DFT results

[PBE+D3(BJ)] Cd5SSe5Zn (P3m1), V_Cd (q = 0) (site 3 of 5), cell size N_atoms = 36: computed widest DOS gap near the Fermi level EF = 0.465 eV, computed HOMO-LUMO gap = 0.000 eV
[PET-OMAD-S (machine-learned potential)] In4AlP5 (I-4): G_VRH = 31.84 GPa, E_VRH = 82.64 GPa, elastic constant C11 = 103.4 GPa, elastic constant C12 = 46.52 GPa, elastic constant C13 = 54.34 GPa, elastic constant C33 = 95.60 GPa
[GGA-PBEsol] fcc silver: volume per atom = 16.6 Å³/atom [measured: volume = 17.05 Å³/atom (293 K, diffraction)]
[r²SCAN] MgSiN2 (P3m1), (11-20) surface, 9.3 Å film: γ_surf = 0.97 J m⁻²
[rev-vdW-DF2] Ge2SbScTe5 (P3m1), Te_Ge (q = 0) (site 1 of 2), pure-element reservoirs, 36-atom supercell: ΔEf = 1.53 eV
[PET-OMAD-S (machine-learned potential)] AlCdGaTe4 (I-4): θD from the mean sound velocity = 185.1 K
[GGA-PBE] AuSn, film, in (10-10) orientation,, ≈12 Å thick, Sn → Cd substitution at the outermost Sn sites: ⟨dNN⟩ = 2.823 Å, thickness between the outermost atoms = 9.339 Å, distance from a substituted site to the nearest host atom in the film = 2.795 Å
[rev-vdW-DF2] FeMnTe2 (P-4m2), two-dimensional structure, 4L: WF = 4.57 eV
[revPBE] rock-salt SnSe (Fm-3m): volume per atom = 29.2 Å³/atom [measured: volume = 27.27 Å³/atom (diffraction)]
[GGA-PBE] ordered In0.5Ga0.5Sb (Pmn2_1): volume per atom = 33.2 Å³/atom
[HSE06@PBE] Br6Cs2PbSn (P4/mmm): computed VBM–CBM gap = 1.54 eV
[HSEsol] Al2NP (P3m1), (11-20) surface, film 5.2 angstroms in thickness: computed VBM–CBM gap = 2.27 eV
[BLYP] NaHg2, (10-10) film, about 14 Å thick, with Ag for the outermost Hg (remark: doubtful): N(E) within ~0.2 eV of EF = 0.372 states/eV per atom
[GGA-PBE] ordered Zr0.5Ti0.5WSi2 (Pmm2), Bi_Si (next to 6 Si, 1 Ti, 3 W and 2 Zr), on 1 of 16 sublattice sites (remark: doubtful: it includes the strain energy of another functional's geometry): substitutional energy = 2.18 eV
[r²SCAN] orthorhombic cesium lead bromide: computed VBM–CBM gap = 3.25 eV
[PBE+D3(BJ)] Cu2O3Sr (Pmmn), (100) surface, film 9.9 angstroms in thickness: WF = 4.38 eV
[GGA-PBEsol] TiNbO4 (I-4m2), (100) surface, 7.8 Å film: γ_surf = 0.66 J m⁻²
[MEAM (force field)] FeMnNi (I4mm): G_VRH = 53.98 GPa, E_VRH = 145.7 GPa, elastic constant C11 = 263.8 GPa, elastic constant C12 = 83.79 GPa, elastic constant C13 = 136.6 GPa, elastic constant C33 = 211.0 GPa [measured: FeMnNi (alloy, Fm-3m): shear modulus = 76.1 GPa (293 K)]
[DFT-LDA] sodium bismuth fluoride (R-3m), (11-20) surface, film 8.0 angstroms in thickness: IP = 6.52 eV
[GGA-PBEsol] CdMgO6Zn4 (P3m1), V_Zn (q = 0) (site 1 of 4), pure-element reservoirs, 36-atom supercell: ΔEf = 5.37 eV
[GGA-PBE] B12C2Ge (Cm), Si_B (site 2 of 8), on 1 of 24 sublattice sites: computed widest DOS gap near the Fermi level EF = 1.169 eV, computed HOMO-LUMO gap = 0.000 eV
[GGA-PBE] ordered In0.125Ga0.625Al0.25Se (P3m1), Cl_Se (site 2 of 8), doped with 4.17% chlorine (remark: doubtful: the moment doesn't fit the electron count, so bands are partly filled on this k-mesh): total magnetic moment per cell = 0.500 μB, largest local spin magnetic moment μ_spin = 0.038 μB
[DFT-LDA] TiMo (Cmmm), (010) surface, 9.2 Å film: ⟨dNN⟩ = 2.614 Å, separation of the film's two opposite outermost atomic planes = 6.866 Å, shortest nearest-neighbor distance = 2.613 Å
[r²SCAN] D024 HfPt3 (P63/mmc), Y substituting for Hf (site 1 of 2), 1 in 8: lattice parameter a = 5.683 Å, unit-cell parameter c = 9.276 Å, average distance from the impurity site to the 12 nearest atoms = 2.872 Å, per-atom volume change ΔV/V0 = 0.787 %